Compound; Symmetry; lab value; Functional; Remark; Isotropic shear modulus [GPa]; Isotropic Young's modulus [GPa]; Isotropic Poisson's ratio; Elastic constant C11 [GPa]; Elastic constant C12 [GPa]; Elastic constant C13 [GPa]
monoclinic Mn₂Al₃Si₃O₁₁(OH)₃; No. 11; -; PBEsol; -; 77.4; 196; 0.266; 218; 92.6; 83.6
tetragonal Li₂B₄O₇; No. 110; C11 135 GPa (single crystal, constant electric field), C12 3.57 GPa (tetragonal (4mm), single crystal), C13 33.5 GPa (tetragonal (4mm), single crystal); vdW-DF2; -; 42.3; 95.0; 0.124; 125; 5.4; 26.6
dioptase (CuSiO₃·H₂O); -; -; vdW-DF-cx; -; 39.6; 104; 0.309; 147; 68.0; 56.4
wurtzite CdSe; P63mc; shear modulus 15.3 GPa, Young's modulus 50 GPa, Poisson's ratio 0.38 (polycrystal, 295 K, from pulse-echo speeds of sound), C11 74.1 GPa (hexagonal, single crystal, 298 K), C12 46.09 GPa (single crystal, 298 K), C13 39.3 GPa (single crystal, 298 K); MS2; -; 14.7; 40.2; 0.369; 72.0; 43.8; 36.9
cubic YbTe; No. 225; -; vdW-DF2; -; 24.5; 59.6; 0.214; 83.0; 10.7; 10.7
gray As; No. 166; Young's modulus 39 GPa, C11 130 GPa (trigonal, single crystal, 298 K), C12 30.3 GPa (trigonal, single crystal, 298 K), C13 64.3 GPa (trigonal, single crystal, 298 K); LAK; it relaxed far from the starting structure; 12.1; 30.8; 0.270; 104; 19.9; 9.8
orthorhombic Al₂W₃O₁₂; No. 60; -; BEEF-vdW; -; 38.9; 95.5; 0.229; 86.8; 23.2; 23.7
hexagonal Mn₃Sn; No. 194; C13 18.1 GPa (hexagonal kagome, antiferromagnetic, single crystal, 300 K, resonant ultrasound spectroscopy); vdW-DF3-opt2; -; 54.4; 143; 0.313; 228; 94.0; 64.4